DFT results

HSE06 predicts that H_i-V_Ge in alpha-quartz GeO2 (remark: v_Ge–H_i(-3) may not be converged; v_Ge–H_i can rearrange into a lower defect; shallow levels aren't counted) has a lowest stable charge of -3 e.
r2SCAN gives the (10-11) facet of CaCu5-type LaNi5 (terminated by half a layer of Ni, with Ni and LaNi2 beneath) a work function of 3.9 eV. When LaNi5 (phase not stated) is measured, the work function is 3.47 eV (1200 to 1450 K, thermionic, at maximum emission current, thermionic emission).
r2SCAN with HSE06 band edges predicts that the P_Al defect in InAlP2 in P-4m2 has a transition level above valence band (+2/+1) of 1.00 eV, a transition level below conduction band (+2/+1) of 1.27 eV, a transition level above valence band (+1/0) of 1.27 eV, a transition level below conduction band (+1/0) of 1.00 eV, a transition level above valence band (0/-1) of 1.82 eV and a transition level below conduction band (0/-1) of 0.45 eV.
r2SCAN gives the (101) facet of PrZnSbO in P4/nmm (Sb-terminated, with ZnO beneath) an outer atoms move out from slab middle (Sb) of 0.22 Å.
r2SCAN gives the (001) surface of Cr5B3 in I4/mcm (ending in B over 2 Cr and, on the other side, ending in 2 Cr over CrB2) a mean surface energy of 3.64 J/m² and a mean tensile surface stress averaged over directions of 0.4 N/m.
DD-RSH-CAM predicts that the V_N defect in Mg2GaSbN4 in Pmn21 (site 2a at 0 0.34 0.13) (remark: further charges may be stable) has a transition level above valence band (+2/+1) of 0.58 eV, a transition level below conduction band (+2/+1) of 2.65 eV, a transition level above valence band (+1/0) of 3.19 eV and a transition level below conduction band (+1/0) of 0.03 eV.
r2SCAN predicts that rutile TiO2 in P42/mnm has a volume of 10 Å³/atom. As measured, it has a volume of 10.38 Å³/atom (diffraction).
r2SCAN with HSE06 band edges gives the In_i defect in InGa7O12 in P-1 (remark: further charges may be stable) a unpaired electrons (charge +3) of 0.00, a unpaired electrons (charge +2) of 1 and a unpaired electrons (charge +1) of 0.00.
HSE06 gives the (101) surface of AgInTe2 in I-42d (ending in Ag over Te and Ag, from the bulk band edges) an ionization potential of 5.4 eV.
r2SCAN predicts that the (112) facet of Ti2Pt2AlSb in I-42d (AlSb-terminated, with Pt beneath) has a work function of 4.8 eV.
r2SCAN with HSE06 band edges gives the V_Nb defect in Li3NbO4 in P2/c (remark: further charges may be stable) a unpaired electrons (charge 0) of 1, a unpaired electrons (charge -1) of 0.00, a unpaired electrons (charge -2) of 1, a unpaired electrons (charge -4) of 1 and a unpaired electrons (charge -5) of 0.00.
r2SCAN predicts that the (001) surface of MnPd5S in P4/mmm (ending in half a plane of S over 2 Pd) has a work function of 5.3 eV.
r2SCAN+rVV10 gives a substitutionally disordered alloy of ZrTeSe in P-3m1 a volume of 29 Å³/atom.
r2SCAN predicts that paired Ge-on-Zr and Zr-on-Ge antisites in Zr5Ge3 in P63/mcm (charge: 0) (remark: ends as another defect, in which an exchanged atom lies far from the site that it was given) has an energy to exchange two nearby atoms of 5.05 eV.
r2SCAN with HSE06 band edges gives the N_O defect in Mg2GeO4 in Imma (site 8i at 0.22 0.25 0.0) (remark: further charges may be stable) a transition level above valence band (0/-1) of 2.66 eV and a transition level below conduction band (0/-1) of 2.27 eV.
HSE06 gives the (11-20) surface of AuRuF6 in R-3 (ending in F over F, from the bulk band edges) an electron affinity of 6.8 eV.